First-principles data

formula & symmetry & case & functional & remark & result & observed \\
\hline
PtTiSe$_2$Te$_2$ & P$\bar{3}$m1, no. 164 & external pressure of 3 GPa & WC & - & electronic density of states near the Fermi level (within about 0.2 eV) 0.590 states/eV per atom; DOS spin polarization near E$_F$ 35.29 %; maximum site-projected spin moment 0.254 Bohr magnetons & - \\
CuTi & Pm$\bar{3}$m, no. 221 & lattice fixed to that of ScCu & DFT (r2SCAN) & doubtful & electronic density of states near the Fermi level (within about 0.2 eV) 0.672 states/eV per atom; DOS spin polarization near E$_F$ -3.79 % & - \\
ordered Al$_{0.5}$Ga$_{0.5}$Bi & P$\bar{4}$m2, no. 115 & - & DFT (PBEsol) & - & electronic density of states near the Fermi level (within about 0.2 eV) 0.304 states/eV per atom & - \\
CuGaInO$_4$ & R3m, no. 160 & uniaxial [11$\bar{2}$0] strain of +1.5%, laterally clamped & r2SCAN+D4 & - & electronic density of states near the Fermi level (within about 0.2 eV) 0.136 states/eV per atom; DOS spin polarization near E$_F$ -93.39 %; maximum site-projected spin moment 0.673 Bohr magnetons & - \\
silver (Ag) & R$\bar{3}$m, no. 166 & external pressure of 2 GPa & DFT (r2SCAN) & - & electronic density of states near the Fermi level (within about 0.2 eV) 0.268 states/eV per atom; mean magnitude of the group velocity on the Fermi surface 13.64 10⁵ m/s & - \\
In$_3$PSb$_2$ & P3m1, no. 156 & - & AM05 & - & electronic density of states near the Fermi level (within about 0.2 eV) 0.047 states/eV per atom & - \\
VInBa$_2$O$_6$ & P4/mmm, no. 123 & lattice fixed to that of Ba$_2$InNbO$_6$ & DFT (PBE) & - & electronic density of states near the Fermi level (within about 0.2 eV) 0.117 states/eV per atom & - \\
MoPt2-type Pt$_2$V & Immm, no. 71 & (100) plane strained biaxially by +2.4%, remaining dimensions unchanged & DFT (PBE) & - & electronic density of states near the Fermi level (within about 0.2 eV) 0.745 states/eV per atom; mean magnitude of the group velocity on the Fermi surface 4.425 10⁵ m/s; total energy per atom referenced to zero strain 28.78 meV per atom; mean in-plane stress σ$_∥$ (positive = tensile) 12.21 GPa & - \\
TiSTe & - & 2D form, ΔL/L$_0$ = +1.5% along the in-plane direction orthogonal to a shortest lattice vector, other dimensions clamped & rSCAN & - & electronic density of states near the Fermi level (within about 0.2 eV) 0.248 states/eV per atom & - \\
NbSiC2 & R3m & +1.5% uniaxial strain along [1-100] & DFT (PBE) & - & electronic density of states near the Fermi level (within about 0.2 eV) 0.444 states/eV per atom; mean magnitude of the group velocity on the Fermi surface 3.471 10⁵ m/s & - \\
BaSbBr & Fmmm & - & revPBE+D3(BJ) & - & electronic density of states near the Fermi level (within about 0.2 eV) 0.602 states/eV per atom & - \\
MnP-type platinum silicide & - & external pressure of 6 GPa & DFT (PBEsol) & - & electronic density of states near the Fermi level (within about 0.2 eV) 0.226 states/eV per atom & - \\
Zr$_2$Hf$_2$C$_3$N & R3m, no. 160 & - & AM05 & - & electronic density of states near the Fermi level (within about 0.2 eV) 0.161 states/eV per atom & - \\
Bi$_4$Ga$_4$CdNi & C222, no. 21 & external pressure of 1.5 GPa & DFT (PBEsol) & - & electronic density of states near the Fermi level (within about 0.2 eV) 0.491 states/eV per atom & - \\
orthorhombic ScTaIn2As2 & F222 & - & DFT (LDA) & - & electronic density of states near the Fermi level (within about 0.2 eV) 0.466 states/eV per atom & - \\
SiSI$_2$ & C2/m, no. 12 & ε_[010] = +3%, uniaxial & DFT (PBE) & - & electronic density of states near the Fermi level (within about 0.2 eV) 0.501 states/eV per atom & - \\
NbZrO$_4$ & P4/mmm, no. 123 & [110], [001] shear strain component = +3.38% & DFT (r2SCAN) & - & electronic density of states near the Fermi level (within about 0.2 eV) 0.739 states/eV per atom & - \\
ordered Hf$_{0.5}$Zr$_{0.5}$Se$_2$ & R$\bar{3}$m, no. 166 & - & DFT (LDA) & - & electronic density of states near the Fermi level (within about 0.2 eV) 0.358 states/eV per atom & - \\
VNbZr$_2$Si$_4$ & Pmmm, no. 47 & - & DFT (LDA) & - & electronic density of states near the Fermi level (within about 0.2 eV) 0.639 states/eV per atom & - \\
θ-tantalum nitride & - & - & PW91 & - & electronic density of states near the Fermi level (within about 0.2 eV) 0.035 states/eV per atom & - \\
NiCo$_2$Si$_6$ & P$\bar{3}$m1, no. 164 & biaxial ε$_∥$ = -1%, (0001) plane & DFT (PBE) & - & electronic density of states near the Fermi level (within about 0.2 eV) 0.215 states/eV per atom & - \\
Ag2CuLaCl6 & Fm-3m & at 2 GPa & DFT (PBE) & doubtful & electronic density of states near the Fermi level (within about 0.2 eV) 0.321 states/eV per atom & - \\
rock-salt VN & Fm-3m & - & DFT (PBEsol) & - & electronic density of states near the Fermi level (within about 0.2 eV) 0.800 states/eV per atom; mean magnitude of the group velocity on the Fermi surface 4.526 10⁵ m/s; polycrystalline shear modulus in the Voigt-Reuss-Hill approximation 177.6 GPa; VRH Young's modulus 454.7 GPa; elastic stiffness coefficient c$_{12}$ 169.9 GPa; elastic stiffness coefficient c$_{44}$ 136.1 GPa & shear modulus = 159 GPa (isotropic average), Young's modulus = 380 GPa (cubic, 298 K); VN (Fm-3m): C44 = 133 GPa (film, line-focus acoustic microscopy); VN (cubic, Fm-3m): C12 = 121 GPa (epitaxial single-crystal film on MgO(001), 1.2 um thick, SAW velocity directional variation) \\
manganese diboride (MnB$_2$) & P6/mmm, no. 191 & [11$\bar{2}$0], [0001] shear strain component = +2.25% & SCAN & not the ground state & electronic density of states near the Fermi level (within about 0.2 eV) 0.377 states/eV per atom; mean magnitude of the group velocity on the Fermi surface 4.251 10⁵ m/s; DOS spin polarization near E$_F$ 5.38 %; maximum site-projected spin moment 2.174 Bohr magnetons & unstrained MnB2 (P6/mmm): ordered moment = 2.6 μB (for Mn, by neutron diffraction) \\